DFT results

According to GGA-PBEsol, lanthanum copper fluoride (LaCuF$_6$) (R-3m) (at the lattice parameters of AcCuF$_6$) has a net magnetic moment of 0.25 μB per atom.

According to rVV10, CmPt$_2$ (Fd-3m) ([111] axis strained by +1%, remaining dimensions unchanged) has a net magnetic moment of 2.32 μB per atom.

At the MS-B86bl level, Cd$_8$Cu intermetallic (C2/m) shows a density of states within about 0.2 eV of the Fermi level of 0.260 states/eV per atom.

At the GGA-PBEsol level, Y$_3$PdAg$_2$ intermetallic (P4/mmm) shows a formation energy of -0.51 eV per atom.

At the PET-OMat-S (machine-learned potential) level, MnFe$_8$Co$_3$Ni$_4$ intermetallic (P4mm) (remark: without LO-TO splitting) shows a highest zone-center phonon frequency of 289 cm⁻¹.

According to r²SCAN, silver copper gallium telluride (AgCu$_2$GaTe$_4$) (I-42m) has a formation energy of -0.20 eV per atom.

At the r²SCAN+rVV10 level, SnPSe (Pnna) shows a lattice constant a of 5.312 Å, a lattice constant b of 10.60 Å, a lattice constant c of 11.81 Å, a density of 4.567 g/cm³, a mean distance to the nearest neighbour of 2.425 Å and a shortest distance from Sn to its first shell of neighbours of 2.534 Å.

At the LDA level, NaScAs$_2$O$_7$ (C2) shows a computed band gap of 3.74 eV.

According to PBEsol+DMFT, TiCoGeSi (Pmn2$_1$) has a largest lasting moment of a d shell in the paramagnet of 0.111 μB, a largest instantaneous moment of a d shell of 1.639 μB and a mass enhancement of the quasiparticles of 1.242.

At the HISS level, melilite-type Sr$_2$MnGe$_2$OS$_6$ (spin-restricted) (remark: doubtful: it includes the strain energy of another functional's geometry) shows an energy relative to the ferromagnetic start of 4938 meV per Mn atom.

At the r²SCAN level, Al$_2$Cu intermetallic (I4/mmm) shows a density of states within about 0.2 eV of the Fermi level of 0.329 states/eV per atom, a mean Fermi velocity of 11.71 10⁵ m/s, a shear modulus (Hill average) of 29.81 GPa, a Young's modulus (Hill average) of 82.08 GPa, an energy relative to the I4/mcm structure of 68.55 meV/atom and a Poisson's ratio (Hill average) of 0.377. In experiments on Al2Cu (I4/mcm), the shear modulus is 41.4 GPa (4.2 K, ultrasonic pulse-echo), the Young's modulus is 110 GPa and the Poisson's ratio is 0.34 (4.2 K, ultrasonic pulse-echo).

At the GGA-PBEsol level, La2Mn17 (R-3m) (remark: doubtful) shows a volume of 12.9 Å³ per atom.

According to r²SCAN+SOC, B19 TiPd (Pmma) (+1% [001] uniaxial strain) has a computed band gap of 0.00 eV.

At the r²SCAN level, ordered SnS$_{0.25}$Se$_{0.75}$ (Cmmm) (at the lattice parameters of Ge$_4$SSe$_3$) shows a mean distance to the nearest neighbour of 2.759 Å and a mean distance from the Sn site to its 6 nearest neighbours of 2.782 Å.

According to PET-MAD-S 1.6 (machine-learned potential), Ca$_3$MgC$_4$N$_8$ (R-3m) has a lowest optical phonon at the zone centre (negative if imaginary) of 99.39 cm⁻¹.

According to GW (G₀W₀@PBE), an ultrathin sheet of tin indium bismuth telluride (SnInBiTe$_4$) (uniaxial strain of +3% parallel to the shortest primitive vector) has a computed band gap of 0.54 eV.

According to vdW-DF, Ru4CoNi3 (Imm2) (at 20 GPa) has a net magnetic moment of 0.11 μB per atom.

At the r²SCAN level, vanadium tungsten oxide (V$_2$WO$_8$) (Cmm2) (under biaxial strain of -1% in the (001) plane) shows a lattice constant a of 3.656 Å, a lattice constant b of 19.08 Å, a lattice constant c of 4.032 Å, a density of 4.886 g/cm³, a mean distance to the nearest neighbour of 1.734 Å and a shortest distance from V to its first shell of neighbours of 1.599 Å.

According to TM, C$_{40}$H$_{60}$N$_2$O$_6$ (P-1) has a computed smallest direct gap of 1.289 eV. As measured, C40H60N2O6 (P-1) has an optical gap of 1.91 eV (film, optical absorption).

According to MVS, ThPb intermetallic (Pm-3m) (remark: doubtful) has a mean Fermi velocity of 3.471 10⁵ m/s.

According to TASK, 1T-HfS$_2$ (P-3m1) (+1% [0001] uniaxial strain) has a hole mass (harmonic mean over directions) of 0.945 m_e.

According to MACE-MPA-0 (machine-learned potential), Hf$_2$Ni$_3$Cu$_3$ intermetallic (R32) has an elastic constant C44 of 54.43 GPa, a Poisson's ratio (Hill average) of 0.407, a longitudinal speed of sound in a polycrystal of 4.172 km/s, a transverse speed of sound in a polycrystal of 1.649 km/s and an elastic Debye temperature of 231.8 K.

According to rev-vdW-DF2, Li$_4$Ga$_4$Se$_7$Te (P3m1) has a density of states within about 0.4 eV of the Fermi level of 0.369 states/eV per atom.

According to PET-OMat-S (machine-learned potential), Sc$_2$Ru$_3$Co intermetallic (R-3m) has a bulk modulus of 176 GPa.

At the HSE level, CaB$_2$GeO$_6$ (R-3) shows a mean electron effective mass of 1.22 electron masses.

At the r²SCAN level, barium calcium tantalum oxide (Ba$_2$CaTaO$_6$) (C2/m) (under biaxial strain of +1% in the (001) plane) shows a longest distance from Ta to its first shell of neighbours of 1.993 Å and a strain normal to the (001) plane of -0.908 %.

At the r²SCAN level, RhCo5Ni4 (P3m1) (-0.75% biaxial strain in the (0001) plane) shows a computed band gap of 0.00 eV.

According to r²SCAN, Mg2Rh2Ga3 (C2/m) has a density of states within about 0.2 eV of the Fermi level of 0.327 states/eV per atom.

At the PBEsol+DMFT level, Mg6MnAs2 (P-62m) (+0.75% uniaxial strain along [0001]) shows a largest lasting moment of a d shell in the paramagnet of 3.129 μB and a largest instantaneous moment of a d shell of 3.254 μB.

According to AM05, Pb3MgS4 (Cmmm) has a computed band gap of 0.30 eV.

At the PET-OMAD-S (machine-learned potential) level, LuCuSn$_2$ intermetallic (P4/nmm) shows an elastic constant C44 of 30.70 GPa, a Poisson's ratio (Hill average) of 0.278, a longitudinal speed of sound in a polycrystal of 3.513 km/s, a transverse speed of sound in a polycrystal of 1.946 km/s and an elastic Debye temperature of 234.7 K.

At the GGA-PBEsol level, gallium aluminum phosphide (Ga$_2$Al$_5$P$_7$) (R3m) shows a bulk modulus of 86 GPa.